| Crystal | Symmetry | System | Functional | Remark | Calculated band gap [eV] | experiment |
|---|---|---|---|---|---|---|
| Hf4Co2NiPt | Pm | at 20 GPa | OFR2 | - | 0.00 | - |
| cubic Sr3GeS | Pm-3m | on the lattice of Sr3SnS | CAM-B3LYP | - | 1.93 | - |
| orthorhombic Cd4OS3 | Pmn2_1 | +3% uniaxial strain along [100], other dimensions held | hybrid DFT (HSE06) | - | 1.76 | - |
| rhombohedral Ga5NAs3Bi | R3m | - | WC | - | 0.00 | - |
| Mg2ZnAl | P63/mmc | - | HSE12 | - | 0.00 | - |
| orthorhombic ZnTa3N | Cmcm | - | hybrid DFT (HSE06) | - | 0.00 | - |
| Pb2HfZrO6 | Fm-3m | on the lattice of Pb2HfTiO6 | MS1 | - | 2.64 | - |
| tetragonal Au2GdSi2 | P4/nmm | - | PBEsol+U | - | 0.00 | - |
| rhombohedral ZrSe2 | R-3m | - | PBEsol0 | - | 1.55 | ZrSe2 (1T, P-3m1): band gap = 1.1 eV |
| trigonal MgTe | P-3m1 | - | DFT-LDA | - | 1.92 | MgTe (F-43m): band gap = 3.67 eV (2 K) |
| tetragonal Al6MnCa | P4/mmm | - | DFT (r2SCAN) | - | 0.00 | - |
| monoclinic AuCrSe4 | P2/m | spins parallel | DFT-LDA | - | 0.00 | - |
| orthorhombic Sc2AsSe | Pmmn | - | hybrid DFT (HSE06) | - | 0.00 | - |
| monoclinic Pt2TiSe6 | C2/m | on the lattice of ZrPt2Se6 | r²SCAN+rVV10 | - | 0.38 | - |
| monoclinic Ag2CoLa4 | C2/m | at 6 GPa | hybrid DFT (HSE06) | - | 0.00 | - |
| rhombohedral Pd2Te3 | R-3 | - | DFT (PBEsol) | - | 0.00 | - |
| orthorhombic SnCa4SiO8 | Cmmm | on the lattice of Ca4SiGeO8 | B3LYP | - | 6.38 | - |
| tetragonal CrWV6 | P4/mmm | - | OFR2 | - | 0.00 | - |
| β-AlAgO2 | - | -1% biaxial strain in the (001) plane | DFT (r2SCAN) | - | 1.27 | unstrained AlAgO2 (orthorhombic β, Pna21): band gap = 2.95 eV |
| tetragonal Lu2NBi | P4/nmm | - | HISS | doubtful: the k-points may have missed a band edge, or a crossing of bands | 0.15 | - |
| Pd4AsN7 | R3 | - | DFT (PBEsol) | - | 0.00 | - |
| Mn2FeCoC4 | I-4 | -3.6% uniaxial strain along [001] | DFT (PBEsol) | - | 0.00 | - |
| cubic TiMg6O8 | Fm-3m | +2% uniaxial strain along [001] | CAM-B3LYP | - | 8.75 | - |
| tetragonal CdSnPbSe3 | I4mm | - | DFT (r2SCAN) | - | 0.00 | - |